Calculated properties

WC gives MnPd (space group R-3m, #166) (remark: not the ground state) a net magnetization of 2.13 μB per atom. PW91 gives GeSi5C5Sn (space group Cm, #8) a DOS near EF (about ±0.4 eV) of 0.099 states/eV per atom. DFT-PBEsol predicts that Be (space group P6_3/mmc, #194) has an a of 2.259 Å, a c of 3.547 Å, a D_calc of 1.910 g/cm^3, an avg. NN distance rNN of 2.201 Å, a shortest Be–X distance (X in the first shell) of 2.201 Å and a longest center-to-vertex distance in the Be coordination polyhedron of 2.259 Å. Experiment gives it a = 2.286, c = 3.589 Å (hcp, single crystal, 300 K, single-crystal energy-dispersive XRD) and a density of 1.85 g/cm³ (HCP, 298 K). PBE+D3(BJ) predicts that VPt3Se8 (space group P2/m, #10) has a DOS near EF (about ±0.4 eV) of 0.388 states/eV per atom, a spin polarisation in the vicinity of the Fermi level of 49.22 % and a highest spin moment of any atom of 1.505 μ_B. PBE+U predicts that CsBaCrO3 (space group Cmce, #64) has a net magnetization of 0.50 μB per atom. PET-OMAD-S (machine-learned potential) predicts that Pt5S4 (space group P2_1/c, #14) (remark: without LO-TO splitting) has a highest phonon wavenumber at q = 0 (without LO–TO splitting) of 379 cm^-1. DFT-PBE gives TaNbAsP (space group Imm2, #44) (under uniaxial strain of +1% in the [100] direction) a longest center-to-vertex distance in the Ta coordination polyhedron of 2.628 Å and an avg. transverse strain εT of -0.311 %. DFT-PBE predicts that FeCo3B4 (space group Pm, #6) has a heat of formation of -0.38 eV atom⁻¹. PBE+D3(BJ) gives GeSiO4 (space group Cmmm, #65) (strained +3.38% in shear between [001] and [100]) an elastic strain energy of 6.372 meV per atom and a shear stress component of 6.870 GPa. HSE06+D3(BJ) predicts that S (space group P3121) has a calculated smallest direct gap of 3.178 eV. DFT-PBE predicts that a sheet of HfSnS2Se2 (on the lattice of TiSnS2Se2) has an electron work function of 6.02 eV. DFT-PBE gives LuTiSeO6 (space group P312) (at 12 GPa) an a of 5.003 Å, a c of 4.548 Å, a D_calc of 6.701 g/cm^3, an avg. NN distance rNN of 1.928 Å, a shortest Ti–X distance (X in the first shell) of 1.943 Å and a longest center-to-vertex distance in the Ti coordination polyhedron of 1.943 Å. DFT-r2SCAN gives Ag4CuInSn2 (space group Pm, #6) (biaxially strained by -3% in the (010) plane, cell otherwise fixed) a calculated E_gap of 0.00 eV. DFT (LDA) predicts that LiSi2N3 (space group Cmc2_1, #36) has a static dielectric constant κ of 8.6. PBE+U predicts that LiCdCoF6 (space group C2/c) has an a of 5.106 Å, a unit-cell edge length b of 9.045 Å, a c of 9.727 Å and a conventional unit cell angle β of 90.20 deg. DFT-PBE predicts that LiAg2Al (space group P4/mmm, #123) (+0.5% (001) biaxial strain) (remark: without LO-TO splitting) has a highest phonon wavenumber at q = 0 (without LO–TO splitting) of 352 cm^-1. DFT-PBE gives AgCdVO4 (space group Pnma) (-3.6% uniaxial strain along [001], other dimensions held) an avg. NN distance rNN of 1.885 Å, a shortest O–X distance (X in the first shell) of 1.704 Å and a longest center-to-vertex distance in the O coordination polyhedron of 1.782 Å. DFT-PBE predicts that CuAl2O4 (space group Fd-3m, #227) (remark: not the ground state) has a highest spin moment of any atom of 0.644 μ_B. CHGNet 0.3.0 (machine-learned potential) predicts that RbNiF3 (space group Pm-3m, #221) has a compression modulus of 68 GPa. PBE+D3(BJ) gives Hf3Zr2S5Te5 (space group P3m1, #156) (+1.5% (0001) biaxial strain) (remark: doubtful) a DOS near EF (about ±0.4 eV) of 0.232 states/eV per atom. PBE+D3(BJ) predicts that SrLa4HgSe8 (space group I-4, #82) has a heat of formation of -1.87 eV atom⁻¹. DFT (LDA) gives Ti4S2Se3Te3 (space group P3m1, #156) (remark: doubtful: it includes the strain energy of another functional's geometry) a heat of formation of -0.90 eV atom⁻¹. DFT-PBE gives Zr3Si3N8 (space group P-6, #174) (+1.6% (0001) biaxial strain) a V/N of 14.2 Å³/atom. SCAN predicts that Li2NaGa2 (space group I4/mmm, #139) (remark: doubtful: it includes the strain energy of another functional's geometry) has a heat of formation of -0.08 eV atom⁻¹.